Simulation summary

With r2SCAN+rVV10, we obtain for K<sub>3</sub>BAs<sub>2</sub> in R-3c a volume of 32 Å3/atom.
Calculations on antifluorite Li<sub>2</sub>Se with r2SCAN+rVV10 yield a volume of 18 Å3/atom. Measurements on it find a volume of 18.05 Å³/atom (diffraction).
With r²SCAN, we obtain for Ho<sub>2</sub>ZnTiO<sub>6</sub> in P2<sub>1</sub>/m a crystallographic density D<sub>x</sub> of 7.96 g cm⁻³ and an E<sub>hull</sub> (compound itself excluded from the hull) of 32 meV/atom.
With r2SCAN with spin-orbit coupling, we obtain for BaAg<sub>2</sub>GeSe<sub>4</sub> in I222 a r²SCAN conduction-band-edge Rashba constant of 0.06 eV Å, a single-axis share of the spin texture at the conduction band minimum in r²SCAN of 41 %, an overall uniaxial spin fraction at the conduction band minimum in r²SCAN of 41 % and a ΔE<sub>valley</sub> (VBM, r2SCAN) of 0.000 meV.
With PBEsol, we obtain for Ni<sub>2</sub>SiP<sub>3</sub> in P2<sub>1</sub> a net magnetic moment μ of 0.0 μB per atom.
Calculations on Cd2SnSe4 in I-4 with DD-RSH-CAM with spin-orbit coupling yield a calculated E<sub>g</sub> of 1.9 eV.
Calculations on ThBi in Pm-3m with r2SCAN+rVV10 yield a crystallographic density D<sub>x</sub> of 12.04 g cm⁻³, an E<sub>hull</sub> (compound itself excluded from the hull) of 77 meV/atom, a cohesive energy of 5.13 eV per atom and an electronic density of states at the Fermi level N(E<sub>F</sub>) of 0.55 per eV per atom.
With r2SCAN+rVV10, we obtain for ZnZrTe in P4/nmm a ΔE<sub>f</sub> of -0.5 eV per atom.